First-principles data

TiAlAs (010) surface [Fdd2, orthorhombic], 11.1 Å film
functional: r2SCAN+rVV10
remark: doubtful: it includes the strain energy of another functional's geometry
surface energy: 1.9 J/m2

Mg2ZnO3 [Immm, orthorhombic]
functional: rigid-ion Morse (force field)
volume: 9 Å³/atom

TaTi3C4 [C2/m, monoclinic]
functional: rev-vdW-DF2
density of states within about 0.4 eV of the Fermi level: 0.230 states/eV per atom

ScGaAl2O6 [R3], neutral Ga vacancy, 40-atom cell, from the pure elements
functional: SevenNet-0 (machine-learned potential)
formation energy: 8.0 eV

δ′-niobium mononitride, N_i^{×}, 36-atom cell, N-rich
functional: PET-MAD-S 1.6 (machine-learned potential)
formation energy: 4.4 eV

cuprite dicopper oxide (111) surface, 7.5 Å film
functional: HSE03
theoretical band gap: 1.6 eV
measured: bulk Cu2O (Pn-3m): band gap 2.0 eV (0 K)

beta-Ge3N4 [P63/m], (0001) surface, 4.6 Å film
functional: DFT (LDA)
ionization energy: 6.4 eV

lutetium nickel borocarbide (100) surface [I4/mmm, tetragonal], 5.2 Å film
functional: DFT-PBE
surface energy: 2.2 J/m2

MnFe2Co2 [Imm2]
functional: DFT-PBEsol
remark: doubtful
density of states within about 0.4 eV of the Fermi level: 1.521 states/eV per atom
spin polarisation near the Fermi level: 0.91 %
largest spin moment on one atom: 1.606 μB

wurtzite CdS [P63mc], (10-10) surface, 10.7 Å film
functional: DFT (LDA)
ionization energy: 6.1 eV
measured: CdS (P63mc): ionisation energy 7.26 eV (photoemission)

MgLiP [P-62m, hexagonal]
functional: DFT-PBE
lattice constant a: 6.548 Å
lattice constant c: 3.854 Å
density: 2.166 g/cm³
mean distance to the nearest neighbour: 2.563 Å
shortest distance between two atoms: 2.497 Å

Al6In2Te2Se3S3 [P3m1, trigonal]
functional: PBE+D3(BJ)+SOC
volume: 26 Å³/atom

ordered Si0.125Ge0.875 [R3, rhombohedral]
functional: MACE-MPA-0 (machine-learned potential)
remark: doubtful
energy of mixing from Ge and Si in the R-3 structure: 20.23 meV/atom

Ni2GaBi [Pmc21, orthorhombic]
functional: SevenNet-l3i5 (machine-learned potential)
volume: 17 Å³/atom

NiCuAl2 (010) surface [Cm, monoclinic], 5.8 Å film
functional: DFT-PBE
work function: 4.1 eV

Sn3S2Se4 [Cm, monoclinic], nanosheet, 1 layer
functional: DFT (LDA)
theoretical smallest direct gap: 0.746 eV